DFT-PBEsol gives BaCrS2 (P4/nmm) (-1.5% biaxial strain in the (001) plane) a volume of 22.4 Å³ per atom.
TM predicts that USiS (P4/nmm) (+1.6% biaxial strain in the (001) plane) has a volume of 18.7 Å³ per atom. As measured, unstrained USiS (P4/nmm) has a volume of 19.59 Å³/atom (diffraction).
r2SCAN+D3(BJ) gives BrI (#63) ((001) in-plane biaxial strain of -1%) a volume of 36.9 Å³ per atom.
DFT-PBEsol predicts that FeMg2H6 (#225) has a volume of 7.1 Å³ per atom. In the lab, FeMg2H6 (Fm-3m) shows a volume of 7.38 Å³/atom (diffraction).
SevenNet-l3i5 (machine-learned potential) predicts that Sc2O (P-3m1) has a volume of 15.1 Å³ per atom.
SevenNet-0 (machine-learned potential) predicts that CrV2WN4 (P3m1) (P3m1 order with 14% unlike pairs) has a volume of 9.2 Å³ per atom.
PET-OMat-S (machine-learned potential) predicts that B2 PdMn (#221) ((001) in-plane biaxial strain of +2.4%) (remark: not the ground state) has a volume of 15.3 Å³ per atom. In experiments on unstrained PdMn (Pm-3m), the volume is 15.63 Å³/atom (diffraction).
vdW-DF2 predicts that CdPb3SSe3 (#99) ((001) in-plane biaxial strain of +1%) has a volume of 31.1 Å³ per atom.
PET-OMat-S+D3(BJ) (machine-learned potential) gives SrCl2 (#58) a volume of 33.1 Å³ per atom. In experiments on SrCl2 (Fm-3m), the volume is 28.23 Å³/atom (diffraction).
DFT-PBEsol gives PtNiZr4Ge2Si2 (#8) a volume of 16.6 Å³ per atom.
DFT (LDA) predicts that defect chalcopyrite Al2CdTe4 has a volume of 31.0 Å³ per atom.
DFT (r2SCAN) gives PtRuHf2 (#47) a volume of 17.5 Å³ per atom.